First-principles data

compound, symmetry, system, theory, result, measured
AsBiLu2O8, C2, (001) plane strained biaxially by -1.2%, r2SCAN, frequency of the lowest Γ-point optical mode (negative values denote imaginary frequencies) 82.64 cm⁻¹; average high-frequency dielectric constant 4.603; mean long-wavelength refractive index 2.146, -
MgMoN2, P63/mmc, -, vdW-DF3-opt1, V/N 9.6 Å^3/atom, "volume = 9.68 Å³/atom (298 K, diffraction)"
GaSe3Sn, P-31m, (0001) plane strained biaxially by -0.75%, r2SCAN+D3(BJ), V/N 25.6 Å^3/atom, -
Cd4ZnS5, I-4m2, -, SevenNet-l3i5 (machine-learned potential), Voigt–Reuss–Hill shear modulus 16.66 GPa; polycrystalline Young's modulus (Hill) 45.48 GPa; elastic constant C11 82.67 GPa; elastic constant C12 34.30 GPa; elastic constant C13 50.08 GPa; elastic constant C33 73.48 GPa, -